{"formula": "RbLiBr2", "sg": "Immm", "case": "at 4.5 GPa", "xc": "r²SCAN", "remark": "without LO-TO splitting", "top zone-centre optical mode [cm⁻¹]": 447}
{"formula": "AgIrS2", "sg": "R3m", "case": "on the lattice of KIrS2", "xc": "r²SCAN", "remark": "without LO-TO splitting", "top zone-centre optical mode [cm⁻¹]": 307}
{"formula": "F6 Li1 Na1 Zr1", "sg": "P312", "xc": "PET-MAD-S 1.6 (machine-learned potential)", "remark": "without LO-TO splitting", "top zone-centre optical mode [cm⁻¹]": 572}
{"formula": "Hf1 Pt1 Se6 Zr1", "sg": "P3m1", "case": "biaxially strained by +0.5% in the (0001) plane", "xc": "r2SCAN+rVV10", "remark": "without LO-TO splitting", "top zone-centre optical mode [cm⁻¹]": 264}
{"formula": "L10 NiFe", "sg": "P4/mmm", "case": "ε_[100] = -3%, uniaxial", "xc": "MACE-MPA-0 (machine-learned potential)", "remark": "without LO-TO splitting", "top zone-centre optical mode [cm⁻¹]": 261}
{"formula": "B4 In1 P4 Sb1", "sg": "I-4", "xc": "PET-OMat-S (machine-learned potential)", "remark": "without LO-TO splitting", "top zone-centre optical mode [cm⁻¹]": 689}
{"formula": "ordered Cd0.5Zn0.5S0.75Te0.25", "sg": "R3m", "case": "biaxially strained by -3% in the (0001) plane", "xc": "MACE-MPA-0 (machine-learned potential)", "remark": "without LO-TO splitting", "top zone-centre optical mode [cm⁻¹]": 309}
{"formula": "LiScSn2O6", "sg": "R3", "case": "-1.2% uniaxial strain along [0001]", "xc": "PBEsol", "remark": "without LO-TO splitting", "top zone-centre optical mode [cm⁻¹]": 676}
{"formula": "MnCo2Sn", "sg": "Fm-3m", "case": "+3% biaxial strain in the (001) plane", "xc": "r²SCAN", "remark": "without LO-TO splitting", "top zone-centre optical mode [cm⁻¹]": 237}
{"formula": "BaO (barium oxide)", "sg": "P4_2/mnm", "xc": "WC", "remark": "without LO-TO splitting", "top zone-centre optical mode [cm⁻¹]": 377, "experimental value": "BaO (Fm-3m): highest zone-centre phonon 146 cm⁻¹ (infrared TO mode)"}
{"formula": "ordered Ga0.25Al0.25In0.5P0.25As0.75", "sg": "Pmm2", "xc": "PET-OMAD-S (machine-learned potential)", "remark": "without LO-TO splitting", "top zone-centre optical mode [cm⁻¹]": 338}
{"formula": "Ag1 Sr4", "sg": "Pm-3m", "xc": "LDA", "remark": "without LO-TO splitting", "top zone-centre optical mode [cm⁻¹]": 155}
{"formula": "wurtzite BP", "sg": "P63mc", "xc": "r2SCAN+D3(BJ)", "remark": "without LO-TO splitting", "top zone-centre optical mode [cm⁻¹]": 825, "experimental value": "BP (zinc blende, F-43m): highest zone-centre phonon 794 cm⁻¹ (300 K, Raman scattering)"}
{"formula": "Ag1 Au1 Sn8", "sg": "C222", "case": "biaxially strained by +1% in the (100) plane", "xc": "PBEsol", "remark": "without LO-TO splitting", "top zone-centre optical mode [cm⁻¹]": 144}
{"formula": "Fe2AlSi", "sg": "P4/mmm", "case": "-2.4% biaxial strain in the (100) plane", "xc": "HSE06", "remark": "without LO-TO splitting", "top zone-centre optical mode [cm⁻¹]": 449}
{"formula": "GaAl3BAs5", "sg": "R3m", "case": "-1.5% biaxial strain in the (0001) plane", "xc": "PET-MAD-S 1.6 (machine-learned potential)", "remark": "without LO-TO splitting", "top zone-centre optical mode [cm⁻¹]": 619}